RbNa2H3 in No. 71 by HSE06 => unit-cell parameter a 3.883 Å, lattice constant b 4.762 Å, c-axis lattice parameter 11.99 Å, ρ 2.013 g/cc, mean distance to the closest neighbouring atom 2.420 Å, minimum first-shell distance around Na 2.267 Å
In4GaSb5 in No. 44 by r2SCAN => unit-cell parameter a 4.577 Å, lattice constant b 22.89 Å, c-axis lattice parameter 6.469 Å, ρ 5.576 g/cc, mean distance to the closest neighbouring atom 2.767 Å
GaAl3PAs3 in No. 38, biaxial ε_∥ = +1.5%, (001) plane by r2SCAN => unit-cell parameter a 4.036 Å, lattice constant b 8.071 Å, c-axis lattice parameter 11.08 Å, ρ 3.740 g/cc, mean distance to the closest neighbouring atom 2.428 Å, minimum first-shell distance around As 2.449 Å
Cd4Hg2Se2TeS3 in No. 5, at a pressure of 4 GPa by HSE06 => unit-cell parameter a 5.979 Å, lattice constant b 17.79 Å, c-axis lattice parameter 5.974 Å, ρ 6.443 g/cc, mean distance to the closest neighbouring atom 2.542 Å, minimum first-shell distance around Cd 2.502 Å
scheelite hafnium germanate by r2SCAN => unit-cell parameter a 4.854 Å, c-axis lattice parameter 10.52 Å, ρ 8.443 g/cc, mean distance to the closest neighbouring atom 1.831 Å, minimum first-shell distance around Ge 1.771 Å, maximum distance from Ge to its first-shell neighbors 1.771 Å [experiment: a = 4.862, c = 10.497 Å]
β-gallium(III) oxide in No. 12, +2% strain applied along the [010] axis by r2SCAN => unit-cell parameter a 12.13 Å, lattice constant b 3.100 Å, c-axis lattice parameter 5.811 Å, ρ 5.874 g/cc, mean distance to the closest neighbouring atom 1.862 Å, minimum first-shell distance around O 1.834 Å [experiment: Ga2O3 (C2/m): a = 4.982, c = 13.433 Å (298 K, on the paper's own axes); unstrained Ga2O3 (beta, C2/m): density 5.88 g/cm³]
PbSi3CGe3 in No. 38, biaxial ε_∥ = +0.75%, (010) plane by r2SCAN => unit-cell parameter a 3.706 Å, lattice constant b 8.243 Å, c-axis lattice parameter 10.17 Å, ρ 5.573 g/cc, mean distance to the closest neighbouring atom 2.250 Å, minimum first-shell distance around Si 1.947 Å
WMo3S8 in No. 187 by r2SCAN+D3(BJ) => unit-cell parameter a 3.168 Å, c-axis lattice parameter 24.73 Å, ρ 5.625 g/cc, mean distance to the closest neighbouring atom 2.401 Å
PdNiGe in P4/nmm, +0.75% biaxial strain in the (110) plane by r2SCAN => unit-cell parameter a 3.612 Å, c-axis lattice parameter 6.261 Å, ρ 9.669 g/cc, mean distance to the closest neighbouring atom 2.401 Å, minimum first-shell distance around Pd 2.475 Å, maximum distance from Pd to its first-shell neighbors 3.106 Å [experiment: unstrained PdNiGe (PbFCl type, P4/nmm): a = 3.595, c = 6.272 Å (X-ray diffraction), density 9.74 g/cm³ (X-ray density, X-ray diffraction)]
InS (indium monosulfide) in No. 58, biaxial ε_∥ = -3.6%, (100) plane by r2SCAN => unit-cell parameter a 5.068 Å, lattice constant b 10.27 Å, c-axis lattice parameter 3.819 Å, ρ 4.909 g/cc, mean distance to the closest neighbouring atom 2.508 Å, minimum first-shell distance around S 2.508 Å [experiment: InS (orthorhombic, Pnnm): a = 4.451, b = 10.65, c = 3.946 Å (single crystal, 275 K, single-crystal X-ray diffraction, on the paper's own axes); unstrained InS (Pnnm): density 5.18 g/cm³]
Sr2La2Ag2SeS5 in No. 8 by r2SCAN => unit-cell parameter a 18.09 Å, lattice constant b 4.129 Å, c-axis lattice parameter 8.514 Å, ρ 4.894 g/cc, mean distance to the closest neighbouring atom 2.799 Å, β (conventional cell) 104.2 deg
two-layer pseudowollastonite (calcium metasilicate), biaxial ε_∥ = +1%, (001) plane by r2SCAN => unit-cell parameter a 11.92 Å, lattice constant b 6.914 Å, c-axis lattice parameter 10.44 Å, ρ 2.890 g/cc, mean distance to the closest neighbouring atom 1.745 Å, minimum first-shell distance around O 1.586 Å [experiment: unstrained CaSiO3 (pseudowollastonite, C2/c): density 2.91 g/cm³]